Computed values

AgYBaTe3 (Cmcm); r2SCAN+rVV10; volume 32.0 A^3/atom [expt.: volume = 31.42 Å³/atom (diffraction)]